First-principles data

Task: estimate the DFT-PBEsol result for Y3BiO4SeS (space group Amm2).
Answer: ε_s 48.8

Q: What does DFT-r2SCAN give for a Br dopant on a Te site (next to 3 Au and 1 In) in gold indium telluride (AuInTe₂) (space group R3m, #160) (1 in 14)?
A: The D(E) averaged from about 0.4 eV below to about 0.4 eV above E_F is 0.178 states/eV per atom.

Q: What does r2SCAN+D4 give for the (100) surface of Cu₃Al intermetallic (space group Pmmn, #59) (8.3 Å film)?
A: The workfunction is 4.87 eV.

Q: What does PW91 give for a P dopant on an O site in CaAg₂GeO₄ (space group I4̄2m, #121) (1 in 16) (remark: doubtful)?
A: The cell spin magnetic moment is 0.333 Bohr magnetons and the maximum local spin moment is 0.110 Bohr magnetons.

Q: What does DFT-PBE give for a (101̄1)-oriented slab of nickel sulfide (Ni₃S₂) (about 12 Å thick, with Ga for the outermost Ni)?
A: The average distance from each atom to its closest neighbor is 2.298 Å, the z_max − z_min of the atomic positions is 12.26 Å and the d_NN between a substituted site and the rest of the film is 2.666 Å.

Task: estimate the MACE-MPA-0 (machine-learned potential) result for Na₄Fe₂ZnCdAs₄ (space group I4̄2m, #121) (remark: not the ground state).
Answer: volume 20.4 Å^3/atom

Q: What does DFT-PBEsol give for a Mg dopant on a Li site in cubic CsLiMoO₄ (1 in 4)?
A: The lattice parameter a is 8.476 Å, the average distance from the impurity site to the 4 nearest atoms is 1.917 Å and the atomic volume change ΔΩ/Ω_0 is 2.502 %.

Q: What does DFT-PBE give for a Pb dopant on an Al site (next to 3 Al and 11 Li) in Li₅Al₄ intermetallic (space group C2/m, #12) (1 in 32)?
A: The D(E) averaged from about 0.4 eV below to about 0.4 eV above E_F is 0.164 states/eV per atom.

Q: What does LAK give for CsCl-type RbCl (110) (8.2 Å film)?
A: The conduction band minimum below the vacuum level is 0.80 eV.
Experiment gives RbCl (Fm-3m) an electron affinity of 0.5 eV (film, photoelectric yield with synchrotron radiation).

Q: What does DFT-r2SCAN give for a neutral Zr vacancy defect in zirconium titanium tungsten silicide (ZrTiWSi₆) (space group P2, #3) (36-atom cell, from the pure elements)?
A: The defect formation energy is 3.92 eV.

Q: What does PBE+D3(BJ) give for a Bi dopant on a Te site (site 5 of 5) in CuSb₂GaTe₅ (space group P3m1, #156) (1 in 20)?
A: The D(E) averaged from about 0.4 eV below to about 0.4 eV above E_F is 0.380 states/eV per atom.

Q: What does MS2 give for tin fluoride (SnF₂) (space group Fm3̄m, #225)?
A: The volume is 16.1 Å^3/atom.
When SnF2 (P212121) is measured, the volume is 18.11 Å³/atom (diffraction).